Relaxed structures from a DFT study of Cd on B's site in BN (F-43m)

They can include metastable forms and reference structures, such as a clean host or a free molecule. Learned potentials proposed many of the starting structures, and made any amorphous part.

A periodic cell (B63CdN64, net moment 1 μB), relaxed in HSE06 with forces of up to 0.25 eV/Å left:
128
Lattice="-7.2194 0 7.2194 0 7.2194 7.2194 -7.2194 7.2194 0" pbc="T T T"
B -3.611 1.805 1.805
B -1.806 3.612 1.805
B -3.608 5.413 1.805
N -2.707 2.707 2.707
N -4.512 4.511 2.707
N -6.318 6.317 2.716
N -8.12 8.12 2.716
B -3.611 0 3.611
B -1.808 1.808 3.617
B -7.219 3.608 3.611
B -3.61 3.609 3.612
B 0 3.611 3.611
B -9.03 5.408 3.625
B -5.411 5.41 3.617
B -7.219 7.219 3.619
B -3.608 7.218 3.611
B -5.409 9.03 3.625
N -4.513 2.705 4.513
N -6.315 4.511 4.514
N -2.706 4.513 4.513
N -8.123 6.315 4.515
N -4.511 6.315 4.514
N -9.927 8.123 4.514
N -6.316 8.122 4.515
N -8.124 9.926 4.514
B -3.611 1.803 5.415
B -5.415 3.609 5.415
B -7.218 5.413 5.418
B -3.608 5.415 5.415
B -9.025 7.22 5.418
B -5.413 7.218 5.418
B -7.22 9.024 5.418
B -3.62 9.031 5.409
B -9.023 10.829 5.415
B -5.408 10.817 5.409
N -6.323 2.708 6.319
N -8.123 4.513 6.315
N -4.512 4.512 6.316
N -9.925 6.316 6.316
N -6.317 6.317 6.317
N -2.706 6.323 6.319
N -11.733 8.115 6.319
N -8.122 8.121 6.317
N -4.513 8.122 6.316
N -9.927 9.925 6.316
N -6.316 9.924 6.315
N -8.115 11.73 6.319
B -7.221 3.612 7.221
B -3.61 3.609 7.212
B -9.025 5.414 7.222
B -5.415 5.415 7.221
B -10.828 7.217 7.221
B -7.219 7.219 7.221
B -3.61 7.22 7.221
B -9.024 9.023 7.221
B -5.414 9.024 7.222
B -12.6 9.059 7.231
B -7.218 10.826 7.221
B -9.058 12.597 7.231
N -8.119 2.711 8.118
N -9.926 4.513 8.122
N -6.316 4.514 8.121
N -11.729 6.319 8.118
N -8.122 6.317 8.12
N -4.513 6.316 8.121
N -9.925 8.122 8.121
N -6.317 8.121 8.12
N -2.709 8.118 8.117
N -8.122 9.924 8.121
N -4.512 9.925 8.122
N -11.705 9.953 8.13
N -9.953 11.704 8.131
N -6.32 11.726 8.118
N -13.338 8.323 8.349
N -8.319 13.334 8.348
B -5.413 3.624 9.033
B -7.221 5.415 9.025
B -3.623 5.413 9.032
B -9.024 7.218 9.025
B -5.415 7.22 9.025
B -10.815 9.025 9.032
B -7.218 9.022 9.025
B -9.025 10.814 9.033
B -5.413 10.825 9.025
B -12.586 7.235 9.077
B -14.422 9.074 9.077
B -7.236 12.583 9.077
B -9.072 14.422 9.076
N -8.124 4.513 9.924
N -9.926 6.315 9.924
N -6.316 6.315 9.921
N -8.123 8.122 9.921
N -4.512 8.123 9.924
N -9.928 9.927 9.923
N -6.315 9.925 9.924
N -11.73 11.73 9.923
N -11.698 8.124 9.96
N -13.534 9.96 9.961
N -8.124 11.696 9.96
N -9.959 13.533 9.96
B -9.022 5.416 10.829
B -5.409 5.408 10.816
B -7.219 7.219 10.826
B -9.03 9.029 10.816
B -5.417 9.021 10.829
B -10.829 10.829 10.829
N -8.117 6.321 11.724
N -9.963 8.125 11.691
N -6.321 8.117 11.724
N -11.731 9.926 11.728
N -8.125 9.964 11.691
N -13.533 11.693 11.691
N -9.927 11.731 11.728
N -11.695 13.532 11.692
B -9.065 7.261 12.584
B -7.262 9.067 12.584
B -9.031 10.84 12.628
B -14.396 12.59 12.584
B -10.819 12.627 12.628
B -12.593 14.396 12.585
N -8.33 8.334 13.328
N -13.329 13.324 13.33
N -9.964 9.964 13.531
N -11.694 11.693 13.532
Cd -7.217 7.217 14.431
B -9.068 9.07 14.396
B -10.829 10.828 14.434
B -12.59 12.587 14.397

A periodic cell (B63CdN64, charge +2, net moment 3 μB), relaxed in DD-RSH-CAM:
128
Lattice="-7.2194 0 7.2194 0 7.2194 7.2194 -7.2194 7.2194 0" pbc="T T T"
B -3.61 3.609 0.009
Cd -7.219 7.219 0.004
B -3.616 1.811 1.812
B -5.408 3.602 1.812
B -1.811 3.616 1.812
B -3.603 5.407 1.812
N -2.707 2.707 2.706
N -4.512 4.511 2.706
N -6.32 6.319 2.705
N -8.118 8.119 2.706
B -3.609 0.012 3.611
B -5.407 1.812 3.602
B -1.811 1.811 3.616
B -7.208 3.609 3.612
B -3.61 3.609 3.609
B -0.011 3.609 3.612
B -9.028 5.41 3.631
B -5.409 5.407 3.616
B -1.812 5.407 3.602
B -7.219 7.219 3.62
B -3.611 7.207 3.611
B -5.411 9.028 3.631
N -4.511 2.708 4.509
N -6.314 4.511 4.511
N -2.708 4.511 4.509
N -8.121 6.317 4.513
N -4.513 6.313 4.511
N -9.926 8.125 4.511
N -6.317 8.121 4.513
N -8.125 9.926 4.511
B -5.355 0.004 5.355
B -3.602 1.812 5.408
B -7.216 1.864 5.355
B -9.028 3.628 5.414
B -5.407 3.617 5.408
B -1.812 3.602 5.408
B -10.809 5.409 5.414
B -7.216 5.417 5.418
B -3.617 5.407 5.407
B -0.003 5.355 5.355
B -9.021 7.221 5.418
B -5.417 7.216 5.418
B -1.864 7.215 5.355
B -7.222 9.021 5.418
B -3.629 9.029 5.414
B -5.41 10.809 5.414
N -6.319 2.708 6.318
N -8.121 4.514 6.317
N -4.512 4.512 6.312
N -9.925 6.317 6.317
N -6.316 6.316 6.316
N -2.708 6.318 6.317
N -11.73 8.119 6.317
N -8.122 8.121 6.316
N -4.514 8.121 6.317
N -9.927 9.926 6.312
N -6.318 9.924 6.317
N -8.12 11.729 6.318
B -5.356 1.862 7.218
B -7.219 3.621 7.221
B -3.61 3.609 7.205
B -9.022 5.416 7.224
B -5.416 5.417 7.218
B -1.863 5.356 7.218
B -10.817 7.219 7.221
B -7.219 7.219 7.22
B -3.621 7.219 7.221
B -9.022 9.021 7.218
B -5.417 9.021 7.224
B -7.22 10.816 7.221
B -5.353 12.571 7.217
N -8.118 2.708 8.117
N -9.926 4.512 8.123
N -6.316 4.514 8.121
N -11.731 6.319 8.117
N -8.122 6.317 8.121
N -4.513 6.316 8.121
N -9.925 8.121 8.121
N -6.317 8.121 8.121
N -2.708 8.119 8.117
N -8.122 9.923 8.121
N -4.512 9.926 8.123
N -11.7 9.957 8.132
N -9.958 11.699 8.132
N -6.32 11.73 8.117
N -13.317 8.34 8.335
N -8.341 13.317 8.335
B -5.412 3.63 9.031
B -7.222 5.417 9.023
B -3.63 5.411 9.031
B -9.022 7.216 9.023
B -5.417 7.222 9.023
B -10.809 9.027 9.031
B -7.216 9.021 9.023
B -9.027 10.808 9.031
B -12.575 7.221 9.083
B -14.434 9.084 9.084
B -7.224 12.573 9.084
B -9.083 14.436 9.083
N -8.124 4.512 9.926
N -9.927 6.314 9.926
N -6.317 6.317 9.924
N -8.122 8.121 9.924
N -4.512 8.124 9.926
N -9.925 9.925 9.927
N -6.314 9.925 9.926
N -11.733 11.732 9.927
N -11.7 8.128 9.957
N -13.53 9.959 9.958
N -8.128 11.698 9.958
N -9.958 13.529 9.957
B -5.412 5.41 10.812
B -7.219 7.219 10.817
B -9.027 9.027 10.812
B -10.829 10.828 10.831
N -8.12 6.319 11.728
N -9.955 8.13 11.702
N -6.319 8.119 11.728
N -11.732 9.926 11.733
N -8.129 9.954 11.703
N -13.529 11.703 11.703
N -9.926 11.731 11.733
N -11.702 13.527 11.702
N -8.34 8.338 13.313
N -13.318 13.319 13.313
N -9.956 9.956 13.532
N -11.702 11.701 13.532
B -9.085 9.085 14.436

A periodic cell (B63CdN64, charge +1, net moment 2 μB), relaxed in DD-RSH-CAM with forces of up to 0.14 eV/Å left:
128
Lattice="-7.2194 0 7.2194 0 7.2194 7.2194 -7.2194 7.2194 0" pbc="T T T"
B -3.61 3.609 0.001
B -3.617 1.809 1.81
B -5.41 3.601 1.81
B -1.809 3.617 1.81
B -3.602 5.409 1.81
N -2.708 2.708 2.707
N -4.511 4.51 2.707
N -6.32 6.318 2.705
N -8.119 8.119 2.705
B -3.612 0.005 3.611
B -5.415 1.803 3.613
B -1.811 1.811 3.616
B -7.215 3.606 3.611
B -3.61 3.609 3.612
B -0.004 3.612 3.612
B -9.029 5.409 3.626
B -5.408 5.407 3.616
B -1.804 5.415 3.613
B -7.219 7.219 3.617
B -3.607 7.213 3.611
B -5.41 9.029 3.626
N -4.513 2.706 4.512
N -6.316 4.512 4.511
N -2.706 4.512 4.512
N -8.122 6.316 4.51
N -4.513 6.315 4.51
N -9.926 8.122 4.51
N -6.317 8.121 4.51
N -8.123 9.925 4.51
B -3.606 1.806 5.41
B -9.031 3.624 5.411
B -5.413 3.612 5.411
B -1.806 3.606 5.411
B -10.814 5.406 5.411
B -7.218 5.415 5.417
B -3.613 5.412 5.41
B -9.023 7.22 5.417
B -5.416 7.217 5.417
B -7.221 9.022 5.417
B -3.625 9.031 5.411
B -5.407 10.813 5.411
N -6.322 2.71 6.319
N -8.122 4.515 6.315
N -4.513 4.513 6.313
N -9.924 6.316 6.315
N -6.317 6.317 6.315
N -2.71 6.321 6.319
N -11.729 8.116 6.319
N -8.121 8.121 6.315
N -4.515 8.121 6.315
N -9.926 9.925 6.313
N -6.316 9.922 6.315
N -8.117 11.727 6.319
B -5.361 1.858 7.216
B -7.221 3.619 7.221
B -3.61 3.609 7.205
B -9.023 5.416 7.223
B -5.417 5.417 7.218
B -1.858 5.36 7.216
B -10.82 7.217 7.221
B -7.219 7.219 7.221
B -3.619 7.221 7.221
B -9.022 9.021 7.218
B -5.416 9.022 7.223
B -7.218 10.818 7.221
N -8.122 2.715 8.117
N -9.925 4.513 8.123
N -6.317 4.516 8.121
N -11.724 6.316 8.117
N -8.121 6.317 8.121
N -4.515 6.316 8.121
N -9.924 8.121 8.121
N -6.317 8.12 8.121
N -2.714 8.122 8.117
N -8.122 9.922 8.121
N -4.513 9.925 8.123
N -11.701 9.957 8.128
N -9.957 11.7 8.128
N -6.317 11.722 8.117
N -13.316 8.343 8.342
N -8.342 13.314 8.343
B -5.411 3.629 9.029
B -7.221 5.418 9.026
B -3.629 5.41 9.029
B -9.021 7.217 9.026
B -5.417 7.221 9.026
B -10.81 9.027 9.029
B -7.217 9.02 9.026
B -9.027 10.809 9.029
B -7.218 1.864 9.075
B -12.577 7.218 9.073
B -1.862 7.22 9.073
B -7.221 12.574 9.074
N -8.123 4.514 9.927
N -9.924 6.315 9.927
N -6.317 6.317 9.925
N -8.122 8.121 9.925
N -4.514 8.123 9.927
N -9.926 9.926 9.923
N -6.315 9.923 9.927
N -11.732 11.731 9.923
N -11.703 8.127 9.952
N -13.531 9.957 9.953
N -8.127 11.701 9.953
N -9.955 13.529 9.952
B -5.41 5.409 10.816
B -7.219 7.219 10.829
B -9.029 9.028 10.816
B -10.829 10.829 10.829
N -8.115 6.322 11.736
N -9.961 8.128 11.697
N -6.323 8.115 11.736
N -11.733 9.925 11.727
N -8.128 9.961 11.696
N -13.53 11.696 11.696
N -9.925 11.732 11.727
N -11.697 13.529 11.697
B -9.072 7.251 12.591
B -7.253 9.073 12.59
B -14.405 12.584 12.59
B -12.586 14.406 12.59
N -8.338 8.341 13.35
N -13.32 13.317 13.35
N -9.967 9.966 13.532
N -11.692 11.691 13.532
Cd -7.217 7.218 14.435
B -9.083 9.084 14.409
B -12.575 12.573 14.409

A periodic cell (B63CdN64, charge -1), relaxed in DD-RSH-CAM:
128
Lattice="-7.2194 0 7.2194 0 7.2194 7.2194 -7.2194 7.2194 0" pbc="T T T"
N -2.706 2.706 2.705
N -4.513 4.513 2.705
N -6.321 6.321 2.71
N -8.118 8.117 2.71
B -3.61 3.609 3.611
B -5.418 5.417 3.61
B -7.219 7.219 3.609
B -9.021 9.02 3.61
N -4.513 2.706 4.512
N -6.316 4.513 4.512
N -2.706 4.513 4.512
N -8.123 6.315 4.514
N -4.513 6.316 4.512
N -9.925 8.122 4.512
N -6.316 8.123 4.514
N -8.122 9.925 4.512
B -5.418 3.608 5.419
B -7.219 5.413 5.415
B -3.609 5.417 5.419
B -9.025 7.219 5.415
B -5.414 7.219 5.415
B -10.83 9.02 5.418
B -7.219 9.024 5.415
B -9.021 10.829 5.419
N -6.321 2.711 6.32
N -8.123 4.514 6.315
N -4.514 4.513 6.315
N -9.924 6.315 6.315
N -6.317 6.317 6.317
N -2.712 6.32 6.32
N -11.727 8.117 6.32
N -8.121 8.121 6.317
N -4.515 8.123 6.315
N -9.926 9.925 6.315
N -6.315 9.923 6.315
N -8.118 11.726 6.32
B -7.219 3.608 7.221
B -9.025 5.413 7.221
B -5.414 5.413 7.22
B -10.83 7.219 7.22
B -7.219 7.219 7.22
B -3.608 7.219 7.221
B -9.025 9.024 7.22
B -5.414 9.024 7.22
B -10.829 10.828 7.227
B -7.219 10.83 7.22
B -12.594 9.064 7.266
B -9.064 12.593 7.265
N -8.117 2.711 8.117
N -9.926 4.512 8.122
N -6.316 4.515 8.122
N -11.727 6.321 8.117
N -8.121 6.317 8.12
N -4.515 6.315 8.122
N -9.924 8.123 8.122
N -6.318 8.121 8.12
N -2.712 8.117 8.117
N -8.123 9.923 8.122
N -4.513 9.925 8.121
N -11.694 9.963 8.122
N -9.963 11.694 8.122
N -6.321 11.726 8.116
N -13.328 8.33 8.332
N -8.331 13.326 8.332
B -9.021 3.608 9.022
B -10.83 5.417 9.022
B -7.219 5.413 9.026
B -9.025 7.219 9.026
B -5.414 7.219 9.026
B -10.819 9.03 9.033
B -7.219 9.024 9.026
B -3.609 9.021 9.022
B -12.627 10.838 9.032
B -9.031 10.819 9.032
B -5.418 10.829 9.022
B -10.839 12.627 9.032
B -12.594 7.263 9.065
B -14.394 9.063 9.065
B -7.264 12.595 9.065
B -9.063 14.394 9.065
N -8.122 4.513 9.924
N -9.926 6.316 9.925
N -6.316 6.315 9.922
N -8.123 8.123 9.923
N -4.513 8.122 9.925
N -9.927 9.927 9.926
N -6.316 9.925 9.925
N -11.731 11.73 9.926
N -11.694 8.123 9.963
N -13.535 9.964 9.963
N -8.123 11.694 9.963
N -9.964 13.534 9.963
B -9.021 5.417 10.831
B -10.829 7.226 10.83
B -7.219 7.219 10.831
B -12.627 9.03 10.84
B -9.031 9.031 10.82
B -5.418 9.02 10.831
B -14.431 10.828 10.83
B -10.829 10.829 10.83
B -7.227 10.829 10.83
B -12.627 12.626 10.82
B -9.031 12.626 10.84
B -10.828 14.431 10.83
N -8.118 6.321 11.726
N -9.964 8.123 11.693
N -6.321 8.117 11.726
N -11.731 9.926 11.73
N -8.123 9.963 11.693
N -13.535 11.694 11.693
N -9.927 11.73 11.73
N -11.694 13.534 11.693
B -9.065 7.264 12.595
B -10.839 9.031 12.628
B -7.265 9.065 12.595
B -12.626 10.819 12.628
B -9.031 10.838 12.628
B -14.393 12.593 12.595
B -10.819 12.626 12.628
B -12.593 14.392 12.595
N -8.334 8.335 13.325
N -13.324 13.322 13.325
N -9.965 9.964 13.534
N -11.694 11.693 13.534
Cd -7.219 7.219 14.431
B -9.064 9.064 14.395
B -10.829 10.829 14.432
B -12.594 12.594 14.395

A periodic cell (B63CdN64, net moment 1 μB), relaxed in DD-RSH-CAM with forces of up to 0.26 eV/Å left:
128
Lattice="-7.2194 0 7.2194 0 7.2194 7.2194 -7.2194 7.2194 0" pbc="T T T"
B -3.612 1.806 1.805
B -1.806 3.612 1.805
B -3.607 5.412 1.805
N -2.707 2.707 2.707
N -4.512 4.511 2.707
N -6.318 6.318 2.716
N -8.12 8.12 2.716
B -3.611 -0.001 3.611
B -1.808 1.808 3.618
B -3.61 3.609 3.612
B -9.03 5.408 3.625
B -5.411 5.41 3.618
B -7.219 7.219 3.619
B -3.608 7.219 3.611
B -5.409 9.029 3.625
B -7.218 10.83 3.611
N -4.513 2.705 4.513
N -6.315 4.511 4.514
N -2.706 4.513 4.513
N -8.123 6.315 4.515
N -4.511 6.315 4.514
N -9.927 8.123 4.514
N -6.316 8.122 4.515
N -8.123 9.926 4.514
B -3.611 1.804 5.415
B -5.415 3.608 5.415
B -7.218 5.413 5.418
B -3.608 5.415 5.415
B -9.025 7.22 5.418
B -5.413 7.218 5.418
B -7.22 9.024 5.418
B -3.621 9.031 5.409
B -9.023 10.83 5.416
B -5.407 10.817 5.409
N -6.324 2.707 6.319
N -8.122 4.513 6.316
N -4.512 4.512 6.316
N -9.925 6.316 6.316
N -6.317 6.316 6.317
N -2.706 6.324 6.319
N -11.733 8.114 6.319
N -8.122 8.121 6.317
N -4.513 8.122 6.316
N -9.927 9.926 6.316
N -6.316 9.924 6.315
N -8.115 11.73 6.319
B -7.221 3.611 7.221
B -3.61 3.609 7.213
B -9.025 5.414 7.221
B -5.415 5.415 7.221
B -10.828 7.217 7.221
B -7.219 7.219 7.222
B -3.611 7.22 7.221
B -9.024 9.023 7.221
B -5.414 9.024 7.222
B -12.599 9.06 7.231
B -7.218 10.826 7.221
B -9.059 12.597 7.231
N -8.119 2.711 8.117
N -9.926 4.513 8.121
N -6.316 4.514 8.121
N -11.729 6.32 8.117
N -8.121 6.317 8.12
N -4.513 6.316 8.121
N -9.925 8.122 8.121
N -6.317 8.121 8.12
N -2.709 8.118 8.117
N -8.123 9.924 8.121
N -4.513 9.925 8.121
N -11.705 9.953 8.13
N -9.953 11.704 8.131
N -6.32 11.727 8.117
N -13.337 8.323 8.35
N -8.321 13.333 8.35
B -5.413 3.624 9.033
B -7.221 5.415 9.025
B -3.624 5.413 9.033
B -9.023 7.218 9.025
B -5.415 7.22 9.025
B -10.815 9.025 9.033
B -7.218 9.022 9.025
B -9.026 10.814 9.033
B -5.413 10.826 9.024
B -12.585 7.235 9.078
B -14.421 9.074 9.077
B -7.237 12.583 9.078
B -9.073 14.422 9.078
N -8.123 4.513 9.924
N -9.926 6.315 9.924
N -6.316 6.315 9.921
N -8.123 8.122 9.921
N -4.512 8.123 9.924
N -9.928 9.927 9.923
N -6.315 9.925 9.924
N -11.731 11.73 9.923
N -11.698 8.123 9.96
N -13.535 9.96 9.96
N -8.123 11.697 9.96
N -9.96 13.534 9.96
B -9.021 5.417 10.829
B -5.409 5.408 10.816
B -7.219 7.219 10.826
B -9.03 9.03 10.816
B -5.417 9.021 10.829
B -10.829 10.829 10.829
B -7.221 10.827 10.831
N -8.117 6.321 11.724
N -9.963 8.125 11.691
N -6.321 8.116 11.723
N -11.732 9.926 11.728
N -8.125 9.964 11.69
N -13.533 11.693 11.691
N -9.927 11.731 11.728
N -11.695 13.533 11.691
B -9.065 7.263 12.584
B -7.264 9.066 12.584
B -9.031 10.84 12.628
B -14.393 12.591 12.584
B -10.818 12.626 12.628
B -12.593 14.394 12.584
N -8.331 8.334 13.327
N -13.328 13.324 13.329
N -9.964 9.964 13.532
N -11.694 11.693 13.532
Cd -7.217 7.217 14.431
B -9.068 9.07 14.394
B -10.829 10.828 14.433
B -12.59 12.587 14.394
